First-principles data

trigonal TeSbCl (space group P3m1); r2SCAN+D3(BJ); G_VRH 14.47 GPa; E_Hill 36.42 GPa; single-crystal elastic constant C11 63.06 GPa; single-crystal elastic constant C12 16.98 GPa; single-crystal elastic constant C13 13.86 GPa
C16H4Cl4N4 (space group P-1), at 6 GPa; r2SCAN+D3(BJ); mean atomic volume 10.1 Å^3/atom [measured: C16H4Cl4N4 (P-1) at ambient pressure: volume 12.89 Å³/atom (296 K, diffraction)]
LiTaS3 (space group Pnma); HSE; calculated energy gap 1.31 eV
tetragonal CdMgS2 (space group P-4m2); GGA-PBEsol; me* 0.20 m0
Mn2Ir4GaAl (space group P4/mmm); HSE; calculated energy gap 0.00 eV
Se (space group C2221), -3% uniaxial strain along [010], other dimensions held; HSE12; calculated min. direct gap 2.265 eV; hole effective mass mh* harmonically averaged over directions 0.805 m0 [measured: unstrained Se (P3221): smallest direct gap 1.95 eV (at an unstated temperature); unstrained Se (trigonal, P3121): hole mass 1.4 m_e (density-of-states)]
cubic RuScRb2O6 (space group Fm-3m); MACE-MPA-0 (machine-learned potential); mean atomic volume 13.6 Å^3/atom
cubic Al4Cu4La3 (space group I-43m), on the lattice of La3Cu4Sn4; GGA-PBEsol; mean nearest-neighbour (NN) spacing 2.707 Å; average of the 4 shortest interatomic distances from the Al site 2.619 Å
dolomite-type MgCdC2O6 (space group R-3); r2SCAN+rVV10 (remark: doubtful: it includes the strain energy of another functional's geometry); ΔHf -1.93 eV atom⁻¹
rock-salt InN (space group Fm-3m), -0.8% biaxial strain in the (001) plane; GFN1-xTB (tight binding) (remark: without LO-TO splitting); maximum zone-center phonon frequency (no LO-TO splitting) 272 cm^-1 [measured: InN (F-43m): highest zone-centre phonon 457 cm⁻¹ (film, Raman scattering)]
tetragonal Ir4TaCa2Si3 (space group P-4m2); HSE; single-crystal elastic constant C33 255.3 GPa; single-crystal elastic constant C44 66.92 GPa; Hill-averaged Poisson ratio 0.355; aggregate compressional wave velocity VP 4.675 km s⁻¹; transverse wave speed cT in a polycrystalline solid 2.218 km s⁻¹; ΘD (elastic) 286.6 K
monoclinic NbTaK2O6 (space group Cm), +2% uniaxial strain along [001]; r2SCAN+D3(BJ)-ATM; mean electronic dielectric constant ε∞ 4.798; polarization-averaged long-wavelength refractive index 2.191 [measured: KTa0.5Nb0.5O3 (alloy): refractive index 2.275 (film, at 488 nm)]
Sr2CaAsPO8 (space group R3m); GGA-PBEsol; ΔHf -2.60 eV atom⁻¹
rhombohedral In4B3P6Sb (space group R3m); GGA-PBEsol; compression modulus 81 GPa
tetragonal Ru4Ti3 (space group I4/mmm); r²SCAN; electronic DOS in a window of about ±0.2 eV centered on the Fermi energy 1.023 states/eV per atom
monoclinic La4SbP2Te (space group P2/m); GGA-PBEsol (remark: without LO-TO splitting); maximum zone-center phonon frequency (no LO-TO splitting) 246 cm^-1
rhombohedral InCd2SbO6 (space group R3), +1.5% uniaxial strain along [0001]; sX-LDA; calculated min. direct gap 2.189 eV
rhombohedral RhCs3Cl6 (space group R-3); GW (G0W0 from HSE06); calculated min. direct gap 5.028 eV
orthorhombic Pt2CuPbO6 (space group Cmmm), on the lattice of PbPdPt2O6; HSE; largest local spin magnetic moment μ_spin 0.667 μ_B
tetragonal PtFeTi2 (space group P4/mmm); GGA-PBEsol; ΔHf -0.65 eV atom⁻¹
monoclinic GeO2 (space group C2/m); G0W0+BSE; refractive index at 589 nm including excitonic effects 1.911 [measured: GeO2 (amorphous): refractive index 1.607 (at 589 nm)]
Ru2Ni3Al3Si2 (space group Amm2), +3% biaxial strain in the (001) plane; HSE; calculated energy gap 0.00 eV
hexagonal Al2CuPtTi2 (space group P-6m2), -2.4% uniaxial strain along [1-100]; OFR2; electronic DOS in a window of about ±0.2 eV centered on the Fermi energy 0.893 states/eV per atom
cubic SiSe (space group Fm-3m); rev-vdW-DF2; compression modulus 62 GPa